Computed values

DFT-HSE06 gives K<sub>2</sub>YBiS<sub>4</sub> (P2/m, #10) (+2.25% uniaxial strain along [100]) (remark: without LO-TO splitting) a highest phonon wavenumber at q = 0 (without LO–TO splitting) of 266 cm^-1. AM05 gives WPt (Amm2, #38) a density of states N(E) averaged over approximately E<sub>F</sub> ± 0.2 eV of 0.570 states/eV per atom. DFT-r2SCAN gives Hf<sub>2</sub>TiN (Immm, #71) a density of states N(E) averaged over approximately E<sub>F</sub> ± 0.2 eV of 0.497 states/eV per atom, a mean Fermi velocity ⟨v<sub>F</sub>⟩ of 3.751 10⁵ m/s, a direction-averaged Drude plasma frequency of 3.675 eV and a mean ρ<sub>0</sub> × λ over crystal directions of 16.34 10⁻¹⁶ Ω m². SevenNet-l3i5 (machine-learned potential) predicts that MgLa<sub>2</sub>GaN (P4/mmm, #123) has an E<sub>f</sub> of -0.76 eV per atom. DFT-r2SCAN gives TaPbP (P4/nmm, #129) an E<sub>f</sub> of 0.36 eV per atom. SevenNet-l3i5 (machine-learned potential) gives VFeCoSi (F-43m) (on the lattice of VFeCoGa) (remark: without LO-TO splitting) a highest phonon wavenumber at q = 0 (without LO–TO splitting) of 260 cm^-1. Measurements on unstrained GeO2 (P42/mnm) find an electronic permittivity of 4.1 (in the basal plane). Measurements on unstrained GeO2 (amorphous) find a refractive index of 1.607 (at 589 nm). r²SCAN+D3(BJ)-ATM predicts that alpha-cristobalite GeO2 (P41212) (+2.25% uniaxial strain along [100]) has a min. optical phonon freq. at Γ (imag. as negative) of 71.82 cm^-1, a ⟨ε<sub>∞</sub>⟩ of 2.800 and an orientationally averaged refractive index in the long-wavelength limit of 1.673. DFT-r2SCAN predicts that BaGa2Ge2 (I4/mmm) (on the lattice of BaSn2Ge2) has a theoretical band-gap energy of 0.00 eV. WC predicts that Pt<sub>2</sub>AgGa (I4/mmm, #139) has a min. optical phonon freq. at Γ (imag. as negative) of 101.4 cm^-1. Experiment gives SnS (Pnma) a = 11.2, b = 3.987, c = 4.334 Å (diffraction, on the paper's own axes). Experiment gives unstrained SnS (GeS type, Pnma) a density of 5.19 g/cm³ (X-ray density, X-ray diffraction). DFT-HSE06 predicts that α-SnS (-3% biaxial strain in the (001) plane) has a length of lattice vector a of 11.06 angstrom, a unit-cell parameter b of 3.846 angstrom, a length of lattice vector c of 4.698 angstrom, a crystallographic density D<sub>x</sub> of 5.013 g/cm³, an avg. NN distance r<sub>NN</sub> of 2.610 angstrom and a smallest first-neighbour distance of tin of 2.610 angstrom. DFT-HSE06 predicts that Cs<sub>2</sub>GaF<sub>5</sub> (P4/mmm, #123) has an E<sub>f</sub> of -2.92 eV per atom. r²SCAN-L predicts that BeMgCd2Se4 (P-42m) has an E<sub>f</sub> of -0.88 eV per atom.